compound, symmetry, system, theory, remark, result, lab value
LiWO2, R-3m, -, WC, -, electronic DOS in a window of about ±0.2 eV centered on the Fermi energy 0.209 states/eV per atom; Fermi velocity averaged over the Fermi surface 7.286 10⁵ m/s, -
tungsten(IV) sulfide, -, "two-dimensional crystal, in-plane uniaxial ε = +1%, ⊥ shortest lattice translation", Stillinger-Weber (force field), -, lowest Γ-point phonon frequency excluding acoustic modes (imaginary reported as negative) 276.3 cm⁻¹, -
β-Ge3N4, P63/m, -1% biaxial strain in the (0001) plane, GGA-PBE, doubtful, m_h* (harmonic average over directions) 1.763 m_e; energy relative to the unstrained structure 3.113 meV per atom, -
BiTeCl, P63mc, +1.5% uniaxial strain along [0001], LDA, without LO-TO splitting, highest-frequency Γ mode without LO–TO splitting 195 cm⁻¹, -
NaLiNb₂O₆, R3, -, MACE-MPA-0 (machine-learned potential), -, mean atomic volume 12.0 Å³ per atom, -
Ca2ZrTiO6, Fm-3m, -, GGA-PBE, -, average electron effective mass 0.61 m_e, -
Rb₄HCl₃, P4/mmm, biaxially strained by -0.5% in the (100) plane, GGA-PBEsol, without LO-TO splitting, highest-frequency Γ mode without LO–TO splitting 547 cm⁻¹, -
ordered Cd₀.₅Zn₀.₅O, R3m, +3.38% shear deformation between [112̄0] and [0001], GGA-PBE, doubtful: the gap is so narrow that the bands may be crossed or inverted, "calculated direct gap E_g,dir 0.049 eV", -
HgZnS2, P3m1, on the lattice of HgZnSe2, mBJ, -, calculated electronic band gap 1.34 eV, -
Hg₂ZnTe₃, C2, biaxially strained by -2% in the (100) plane, GGA-PBEsol, -, longest Te bond length in the first coordination shell 3.038 Å; ε_⊥ (normal to the (100) plane) 1.739 %, -
Y₂S₂Se, P3̄m1, -, PBE+D3(BJ), -, "calculated direct gap E_g,dir 1.913 eV", -
ZrWSn₂Se₄S₄, C2/m, "+1.5% (100) biaxial strain, out-of-plane dimension fixed", MS2, "doubtful: the average over energy may be far from the value at the Fermi level itself, and can even change the other way", electronic DOS in a window of about ±0.4 eV centered on the Fermi energy 0.424 states/eV per atom, -
TiNbAl₆, Cmmm, uniaxial strain ε = -0.5% along [100], PET-OMat-S (machine-learned potential), -, lowest Γ-point phonon frequency excluding acoustic modes (imaginary reported as negative) 150.6 cm⁻¹, -
InAlSe3, P63/mmc, -, SevenNet-0 (machine-learned potential), -, elastic constant C11 58.57 GPa; elastic constant C12 68.68 GPa; elastic constant C13 43.48 GPa; elastic constant C33 104.0 GPa; elastic constant C44 19.32 GPa, -
In₄Al₄P₄Sb₃As, R3m, "+1% (0001) biaxial strain, out-of-plane dimension fixed", HSE06@PBE, -, "calculated direct gap E_g,dir 0.699 eV", -
FePt3Ni2, Pmmm, +1% biaxial strain in the (001) plane, EAM (force field), -, mean atomic volume 12.8 Å³ per atom, -
NaScTi₂O₆, P4/mmm, -, SevenNet-l3i5 (machine-learned potential), -, mean atomic volume 11.4 Å³ per atom, -
ordered Mg₀.₅Cd₀.₅S, P3m1, -, HSE, -, calculated electronic band gap 3.22 eV, -
dimanganese trisulfide, R3̄c, -, LDA, not the ground state, max. atomic spin moment m_s 2.056 μ_B, -
ordered Sn₀.₁₂₅Si₀.₈₇₅, P4̄3m, biaxially strained by +0.5% in the (001) plane, LDA, -, mean atomic volume 21.5 Å³ per atom, -
Hf₂Zr₂CN₂, R3m, -, SevenNet-l3i5 (machine-learned potential), without LO-TO splitting, highest-frequency Γ mode without LO–TO splitting 587 cm⁻¹, -
SrPbZrTiO₆, I4̄, -, GGA-PBEsol, doubtful, average electron effective mass 0.74 m_e, -
NaTaS₃, C2/m, at a pressure of 2 GPa, mBJ, -, calculated electronic band gap 1.81 eV, -
ordered In₀.₅Ga₀.₅P, Cm, at a pressure of 0.5 GPa, GGA-PBEsol, -, mean atomic volume 22.4 Å³ per atom, -
half-Heusler MnPtSn, -, biaxially strained by -1% in the (111) plane, GGA-PBEsol, -, unit cell dimension a 6.103 Å; volumetric mass density 10.78 g/cm^3; mean nearest-neighbor separation 2.637 Å; smallest first-neighbour distance of manganese 2.635 Å; longest Mn bond length in the first coordination shell 2.665 Å; ε_⊥ (normal to the (111) plane) 1.222 %, unstrained MnPtSn (F-43m): a = 6.264 Å (diffraction)
Cr₂OSeI₂, Pmm2, -, rev-vdW-DF2, -, E_form -0.71 eV per atom, -
WTiC₂, P6̄m2, -, GGA-PBE, -, mean atomic volume 12.0 Å³ per atom, -
TaPtS₃Se, -, two-dimensional crystal, r²SCAN, -, work function Φ 4.99 eV, -
Sn₂BiTaO₆, R3̄, -, PBE0@PBE, -, calculated electronic band gap 3.51 eV, -
Pb₂TiSnO₆, P4/mmm, using the Ba₂TiSnO₆ cell parameters, GGA-PBE, -, mean nearest-neighbor separation 2.180 Å; mean distance d_avg of the 12 nearest atoms from the Pb site 2.899 Å, -
BaCaTi₂O₆, Imm2, biaxially strained by +1% in the (100) plane, GGA-PBEsol, -, longest O bond length in the first coordination shell 1.997 Å; ε_⊥ (normal to the (100) plane) -0.445 %, -
AuInF₄, Cmmm, -, PBE+D3(BJ), -, mean atomic volume 17.4 Å³ per atom, -